{"compound": "β-tin Si", "space_group": "I41/amd", "method": "LDA", "volume per atom [Å³ per atom]": 14.9, "measured": "Si (Fd-3m): volume 20.02 Å³/atom (300 K, diffraction)"}
{"compound": "MgCd2Ag3", "space_group": "No. 164", "method": "PBE", "volume per atom [Å³ per atom]": 19.1}
{"compound": "KAg3Se2", "space_group": "No. 12", "method": "PET-OMAD-S (machine-learned potential)", "volume per atom [Å³ per atom]": 23.1, "measured": "volume 23.98 Å³/atom (diffraction)"}
{"compound": "Ti3NbN4", "space_group": "No. 139", "method": "PBE", "volume per atom [Å³ per atom]": 9.9}
{"compound": "dipotassium hexaiodorhenate", "space_group": "No. 225", "method": "PBE", "volume per atom [Å³ per atom]": 42.2, "measured": "K2ReI6 (Pc): volume 38.75 Å³/atom (295 K, diffraction)"}
{"compound": "IrPd2", "space_group": "Cmmm", "method": "PBEsol", "volume per atom [Å³ per atom]": 14.3}
{"compound": "strontium titanium trioxide", "space_group": "No. 99", "method": "PBEsol", "volume per atom [Å³ per atom]": 11.8, "measured": "SrTiO3 (Pm-3m): volume 11.91 Å³/atom (diffraction)"}
{"compound": "ordered InTe0.5Se0.25S0.25", "space_group": "No. 6", "method": "PBE+D3(BJ)", "volume per atom [Å³ per atom]": 31.8}
{"compound": "ordered Sc0.5In0.5N", "space_group": "No. 59", "method": "PBE", "volume per atom [Å³ per atom]": 12.4}
{"compound": "MoAl5", "space_group": "No. 182", "method": "PBE", "volume per atom [Å³ per atom]": 15.5, "measured": "volume 15.43 Å³/atom (diffraction)"}
{"compound": "ordered Ge0.4Si0.6", "space_group": "No. 12", "method": "SevenNet-l3i5 (machine-learned potential)", "volume per atom [Å³ per atom]": 21.7}
{"compound": "Fe3NiB4", "space_group": "No. 31", "method": "PBEsol", "volume per atom [Å³ per atom]": 7.7}
{"compound": "CrNiTe2", "space_group": "No. 164", "method": "PET-OMat-S (machine-learned potential)", "volume per atom [Å³ per atom]": 20.0}
{"compound": "TaNbW2S5O3", "space_group": "No. 8", "method": "PBE", "volume per atom [Å³ per atom]": 16.3}
{"compound": "BaSrTiSnO6", "space_group": "No. 216", "method": "LDA", "volume per atom [Å³ per atom]": 12.7}
{"compound": "NbPS", "space_group": "No. 71", "method": "PET-OMAD-S (machine-learned potential)", "volume per atom [Å³ per atom]": 15.8, "measured": "volume 16.08 Å³/atom (diffraction)"}
{"compound": "Hf4CN3", "space_group": "No. 166", "method": "PBEsol", "volume per atom [Å³ per atom]": 11.6}
{"compound": "ordered In0.25Ga0.75P0.25As0.5Sb0.25", "space_group": "No. 6", "method": "PBEsol", "volume per atom [Å³ per atom]": 24.9}
{"compound": "ordered ZnTe0.5Se0.25S0.25", "space_group": "No. 111", "method": "PBEsol+D3(BJ)", "volume per atom [Å³ per atom]": 24.2}
{"compound": "Zr6CoAlSb", "space_group": "P-62m", "method": "MACE-MPA-0 (machine-learned potential)", "remark": "doubtful: it relaxed to a cell whose proportions differ from the given one's by over 8%", "volume per atom [Å³ per atom]": 20.6}
{"compound": "scandium orthoaluminate", "space_group": "No. 161", "method": "PBEsol", "volume per atom [Å³ per atom]": 9.7, "measured": "ScAlO3 (Pnma): volume 9.30 Å³/atom (283 K, diffraction)"}
{"compound": "β-NaS", "space_group": "P63/mmc", "method": "PBE", "volume per atom [Å³ per atom]": 22.6, "measured": "NaS (R-3m): volume 26.23 Å³/atom (diffraction)"}
{"compound": "orthorhombic-II hafnium(IV) oxide", "method": "PBE", "volume per atom [Å³ per atom]": 10.0, "measured": "HfO2 (P21/c): volume 11.53 Å³/atom (diffraction)"}
{"compound": "Li2PdO2", "space_group": "No. 71", "method": "PBE", "volume per atom [Å³ per atom]": 10.6, "measured": "volume 10.41 Å³/atom (diffraction)"}